First-principles data

[SOGGA11] Na₅BiF₈ [C2/m], cell parameters taken from Ag₅BiF₈: calculated lowest direct band-gap energy E_dir = 5.193 eV
[HLE16] AuGeAs [R3m]: calculated lowest direct band-gap energy E_dir = 0.748 eV
[EV93] ceria (CeO2) [Fm-3m], +1.6% uniaxial strain along [110]: calculated lowest direct band-gap energy E_dir = 1.986 eV [measured: unstrained CeO2 (fluorite, Fm-3m): smallest direct gap 3.37 eV (powder, diffuse reflectance)]
[r²SCAN] InS [Pnnm], +0.5% biaxial strain in the (001) plane: calculated lowest direct band-gap energy E_dir = 2.086 eV [measured: unstrained InS (Pnnm): smallest direct gap 2.44 eV (single crystal, 300 K, optical measurements)]
[HSE06+D3] SiAsS [P-1], ε = +2.4% along [100], all other strain components zero: calculated lowest direct band-gap energy E_dir = 2.623 eV, total energy per atom referenced to zero strain = 1.076 meV/atom, uniaxial stress (tension positive) = 0.686 GPa
[HSEsol] scheelite-type yttrium orthovanadate: calculated lowest direct band-gap energy E_dir = 4.538 eV [measured: YVO4 (zircon, I41/amd): band gap 3.8 eV (single crystal, optical absorption and reflectance)]
[HSE06] magnesium thioaluminate [P-42m]: calculated lowest direct band-gap energy E_dir = 4.212 eV [measured: MgAl2S4 (Pnma): optical gap 4.33 eV (at 13 K, by optical absorption, on a single crystal)]
[HSE06] CuIn₃Sb₂Te₂ [P-4m2]: calculated lowest direct band-gap energy E_dir = 0.498 eV
[r²SCAN] TiSiC₂ [P3m1], under 9 GPa pressure: calculated lowest direct band-gap energy E_dir = 1.196 eV
[evGW0@r2SCAN] LiY₂AuO₂Te₂ [P-4m2], ε_[100] = +0.8%, uniaxial: calculated lowest direct band-gap energy E_dir = 2.293 eV
[HSE06] KAgC₂ [P4/mmm], (110) in-plane biaxial strain of -0.75%: calculated lowest direct band-gap energy E_dir = 3.597 eV, total energy per atom referenced to zero strain = 1.377 meV/atom, mean in-plane stress σ_∥ (positive = tensile) = -1.213 GPa
[HSE06] delafossite cuprous aluminate [R-3m], (11-20) in-plane biaxial strain of -3%: calculated lowest direct band-gap energy E_dir = 3.906 eV
[HSE06] SrMoS4 [I41/a]: calculated lowest direct band-gap energy E_dir = 1.628 eV
[HSE06] AlBN₂ [Pc], ε_[001] = +0.5%, uniaxial: calculated lowest direct band-gap energy E_dir = 4.463 eV
[PBEsol+D3] BaAu₂SnSe₄ [I222]: calculated lowest direct band-gap energy E_dir = 0.689 eV
[rVV10] CuAlCOCl₄ [P-1]: calculated lowest direct band-gap energy E_dir = 3.553 eV
[vdW-DF-C09] YTeI [P4/nmm]: calculated lowest direct band-gap energy E_dir = 1.004 eV
[LDA] Mg₂CdHgZnSe₅ [Cm]: calculated lowest direct band-gap energy E_dir = 0.786 eV
[DD-RSH-CAM] osmium tetraphosphide [C222₁]: calculated lowest direct band-gap energy E_dir = 1.714 eV [measured: OsP4 (h, triclinic, P-1): band gap 0.6 eV (powder, 450 to 500 K, thermal gap, twice the resistivity activation energy, resistivity vs temperature)]
[HSE06] CsCu₂BiCl₆ [R-3], under 0.5 GPa pressure: calculated lowest direct band-gap energy E_dir = 3.589 eV
[r²SCAN] NaInTe₂ [I-42d]: calculated lowest direct band-gap energy E_dir = 1.782 eV
[SOGGA] chalcopyrite beryllium silicon nitride: calculated lowest direct band-gap energy E_dir = 3.297 eV
[PBEsol] rock-salt strontia [Fm-3m]: calculated lowest direct band-gap energy E_dir = 3.264 eV [measured: smallest direct gap 5.79 eV (NaCl type, single crystal, 2 K, direct gap at X point)]
[PBE0] InSb₃Se₃Te₃ [Pm]: calculated lowest direct band-gap energy E_dir = 1.514 eV
[PBEsol] SrPdBr₆ [R-3m]: calculated lowest direct band-gap energy E_dir = 0.189 eV
[r²SCAN] RuGa₂ [Fddd], (100) in-plane biaxial strain of +2% (remark: doubtful: the gap is so narrow that the bands may be crossed or inverted): calculated lowest direct band-gap energy E_dir = 1.157 eV
[HSEsol] KRhSe₂ [P-3m1]: calculated lowest direct band-gap energy E_dir = 2.044 eV
[HSE06] Mg₂CdZnO₄ [P-4m2], ε_[001] = +0.5%, uniaxial: calculated lowest direct band-gap energy E_dir = 2.918 eV
[HSE06] Li₂ZnSiSe₂S₂ [C2]: calculated lowest direct band-gap energy E_dir = 4.130 eV, directionally averaged hole effective mass (harmonic mean) = 0.922 m0, G_VRH = 21.33 GPa, E_VRH = 54.86 GPa, polycrystalline Poisson's ratio ν (Hill average) = 0.286, polycrystalline longitudinal elastic wave velocity v_l = 4.684 km s⁻¹
[r2SCAN+D4] NaSrAlH₆ [F-43m], applied [001]–[110] shear of +4.5%: calculated lowest direct band-gap energy E_dir = 3.184 eV
[WC] Ba₂SF₂ [P-3m1]: calculated lowest direct band-gap energy E_dir = 3.528 eV
[r2SCANh] SnGe₂O₆ [P-31m]: calculated lowest direct band-gap energy E_dir = 3.324 eV